Simulation summary

Crystal  Symmetry  System  Theory  Remark  Result  expt.
strontium cadmium antimonide SrCd₂Sb₂  #164  based on the r²SCAN-rVV10 crystal structure  HSE  -  calculated band gap 0.6 eV  -
CsCdInTe3  C2/c  -  AM05  -  volume 41 Å3/atom  volume 39.58 Å³/atom (293 K, diffraction)
CsCuZrS3  Cmcm  on the r2SCAN structure  r2SCAN with independent particles and HSE06's gap, where absorption reaches 1 per μm  -  calculated opt. band gap 1.55 eV  band gap 1.42 eV (diffuse reflectance)
Cs2Ba3(P2O7)2  P212121  -  r²SCAN  -  a-axis lattice constant 9.017 angstrom; b lattice parameter 9.641 angstrom; unit cell dimension c 18.807 angstrom  a = 9.017, b = 9.606, c = 18.689 Å (296 K, diffraction, on the paper's own axes)
c-Hf₃N₄  -  -  r²SCAN  -  incompressibility 229 GPa  bulk modulus 227 GPa (powder, compression measurements)
β-alumina (NaAl₁₁O₁₇)  -  -  r2SCANh  -  a-axis lattice constant 5.581 angstrom; unit cell dimension c 22.529 angstrom  a = 5.59, c = 22.53 Å (β-alumina, composition Na2O·(8-11)Al2O3)
Ba2B10O17  P-1  -  B3LYP  it relaxed far from the starting structure  calculated band gap 7.7 eV  -
chromium phosphide CrP₄  #15  -  HSE06+D3  -  θ_Debye 622 K  -
B2 CsAu  -  -  r2SCAN0  -  enthalpy of formation -0.4 eV atom⁻¹  -
zinc-blende CdTe  F-43m  -  r2SCAN0  -  calculated smallest valence-to-conduction band separation at the same k-point 2.44 eV  band gap 1.56 eV (zincblende, 300 K)
Cd4 I3 P2  #61  -  r²SCAN  -  atomisation energy per atom 2.11 eV atom⁻¹  -
cubic Y₂O₃  #206  -  r2SCAN0  -  a-axis lattice constant 10.570 angstrom  a = 10.62 Å (D5_3 (bixbyite type), diffraction)
fcc Au  -  -  rVV10  -  orientation-averaged shear modulus G 16.7 GPa; polycrystalline Young's modulus E 48.1 GPa; isotropic transverse contraction ratio 0.440; elastic modulus C11 145 GPa; elastic modulus C12 126 GPa; elastic modulus C13 126 GPa  shear modulus 27 GPa (polycrystal, pure, annealed), Young's modulus 78 GPa (293 K), Poisson's ratio 0.42, C11 186 GPa (single crystal, 298 K, adiabatic), C12 166 GPa (single crystal)
PbHfO3  Pbam  -  optB86b-vdW  -  elastic modulus C33 260 GPa; elastic modulus C44 72.9 GPa; elastic modulus C66 84.9 GPa  -
strontium bismuth oxide Sr₂Bi₂O₅  #62  -  RPBE  it relaxed far from the starting structure  enthalpy of formation -1.8 eV atom⁻¹  -
cesium palladium selenide Cs₂PdSe₈  #142  based on the r²SCAN-rVV10 crystal structure  HSE  -  calculated band gap 2.0 eV  -
monazite SmPO₄  -  -  BLYP  -  enthalpy of formation -3.0 eV atom⁻¹  formation enthalpy -1966 kJ/mol, or -3.396 eV/atom (monazite, powder, 298.15 K, high temperature drop solution calorimetry)
L21 Ni₂ZrAl  -  -  r2SCANh  -  m_spin(Ni) 0.39 Bohr magnetons  -
uranium nitride UN  #225  -  r²SCAN  -  atomisation energy per atom 6.71 eV atom⁻¹  cohesive energy 1286 kJ/mol (heats of formation)
α-Co₂Si  -  -  DFT-LDA  -  volume 10 Å3/atom  volume 10.89 Å³/atom (diffraction)
ferroelectric NaNO₂  -  -  BLYP  the highest of several in any direction  ωLO(Γ) 1284 1/cm  -
chalcopyrite AgAlTe₂  -  -  r2SCAN+D3  -  volume 30 Å3/atom  volume 29.31 Å³/atom (diffraction)
rock salt LaS  -  -  revTPSS  the same as without the splitting, since it is a metal in revTPSS  highest Γ-point phonon frequency including LO-TO splitting 266 1/cm  -
pyrochlore Y2Ti2O7  Fd-3m  -  revPBE  -  orientation-averaged shear modulus G 94.8 GPa; polycrystalline Young's modulus E 241 GPa; isotropic transverse contraction ratio 0.272; elastic modulus C11 320 GPa; elastic modulus C12 104 GPa; elastic modulus C13 104 GPa  C11 329.5 GPa (single crystal, resonant ultrasound spectroscopy)